Task: estimate the DFT-HSE06 result for trigonal Cs2MgCdCl6 [P-3m1, #164].
Answer: calculated VBM–CBM gap 5.66 eV

Task: estimate the DFT-PBEsol result for hexagonal Zr2Mo12P7 [P-6, #174].
Answer: calculated VBM–CBM gap 0.00 eV

Q: What does DFT-HSE06 give for monoclinic YHfTaO6 [Pc, #7]?
A: The calculated VBM–CBM gap is 4.99 eV.

Q: What does G0W0 with spin-orbit coupling give for rhombohedral YGaS3 [R3m, #160]?
A: The calculated VBM–CBM gap is 2.20 eV.

Q: What does HSE06+D3 give for orthorhombic InGaS3 [Cmc2_1, #36]?
A: The calculated VBM–CBM gap is 2.86 eV.
Measurements on InGaS3 (P61) find a band gap of 2.73 eV (imaging spectroscopic ellipsometry).

Task: estimate the DFT-HSE06 result for tetragonal NaLi3TiO4 [I4/m, #87].
Answer: calculated VBM–CBM gap 6.13 eV

Task: estimate the DFT-r2SCAN result for orthorhombic CsAu2F7 [Aea2, #41].
Answer: calculated VBM–CBM gap 2.49 eV

Q: What does DFT-r2SCAN give for orthorhombic Ti4NiH5 [Imm2, #44]?
A: The calculated VBM–CBM gap is 0.00 eV.